formula & space group & system & theory & V/N [Å^3/atom] & measured \\
\hline
ordered Mo$_{0.25}$W$_{0.75}$ & #225 & - & DFT (PBE) & 16 & - \\
NiHg$_{4}$ & #229 & pressure: 6 GPa & r2SCAN+rVV10 & 21 & - \\
B2 FeRh & #221 & - & DFT (PBE) & 14 & volume 13.41 Å³/atom (diffraction) \\
InI & Cmcm & - & r2SCAN meta-GGA & 38 & volume 37.20 Å³/atom (diffraction) \\
ordered Ga$_{0.5}$Al$_{0.5}$Sb & #156 & - & DFT (PBE) & 30 & - \\
ScB$_{5}$As$_{6}$ & #38 & - & DFT-LDA & 15 & - \\
HfZr$_{2}$NbO$_{8}$ & #8 & - & WC & 14 & - \\
Ru$_{3}$Ni & #47 & pressure: 5 GPa & PET-OMat-S (machine-learned potential) & 13 & - \\
Au3CuSn4 & Pmma & +2% uniaxial strain along [001] & DFT (PBEsol) & 22 & - \\
PbO & #31 & -1.6% biaxial strain parallel to (010) & rev-vdW-DF2 & 19 & unstrained PbO (P4/nmm): volume 19.67 Å³/atom (182 K, diffraction) \\
tetragonal BaTiO3 & P4mm & - & r2SCAN meta-GGA & 13 & volume 12.85 Å³/atom (diffraction) \\
Hf$_{3}$V$_{2}$Se$_{10}$ & #164 & +1.5% biaxial strain parallel to (0001) & PBE+D3(BJ) & 23 & - \\
Hf2TiNbN4 & Pmmm & - & DFT (PBEsol) & 11 & - \\
Nb4TiC2N3 & P-6m2 & - & rSCAN & 11 & - \\
RuNi$_{3}$Sn$_{4}$ & #146 & - & DFT (PBE) & 17 & - \\
hexagonal Na$_{3}$Bi & #194 & - & r2SCAN+rVV10 & 30 & - \\
face-centered cubic Pd & - & - & r2SCAN meta-GGA & 15 & volume 14.75 Å³/atom (diffraction) \\
PrCo4B & P6/mmm, no. 191 & - & DFT (PBE) & 13 & volume 13.02 Å³/atom (diffraction) \\
HfZr$_{2}$SiSe$_{8}$ & #160 & pressure: 4 GPa & DFT (PBEsol) & 20 & - \\
Ga3AlN3P & P3m1 & - & DFT (PBE) & 14 & - \\
ordered Sn$_{0.25}$Si$_{0.75}$O$_{2}$ & #143 & - & SevenNet-0 (machine-learned potential) & 18 & - \\
zinc-blende CdTe & - & - & r2SCAN meta-GGA & 35 & volume 34.01 Å³/atom (diffraction) \\
ordered W$_{0.5}$Mo$_{0.5}$Te$_{2}$ & #11 & - & PBE+D3(BJ) & 24 & - \\
Mg$_{10}$GeBi & #5 & +2.4% biaxial strain parallel to (001) & MACE-MPA-0 (machine-learned potential) & 23 & - \\
Ag2KInF6 & Fm-3m & - & DFT (PBEsol) & 18 & - \\
Sn2ZrTiO6 & Fm-3m & - & TPSS & 13 & - \\
CsSnI2Br perovskite & P4/mmm & - & DFT (PBEsol) & 44 & - \\
HgCd$_{4}$S$_{4}$Se & #119 & - & DFT-LDA & 25 & - \\
ordered In$_{0.5}$Ga$_{0.5}$Sb & #156 & - & r2SCAN meta-GGA & 32 & - \\
Ge-I & - & pressure: 1.5 GPa & r2SCAN+rVV10 & 22 & Ge (Fd-3m) at ambient pressure: volume 22.64 Å³/atom (298 K, diffraction) \\
ordered In$_{0.4}$Ga$_{0.6}$P & #160 & - & DFT-LDA & 22 & - \\
ordered Ge$_{0.75}$Si$_{0.25}$ & #164 & - & PET-OMAD-S (machine-learned potential) & 22 & - \\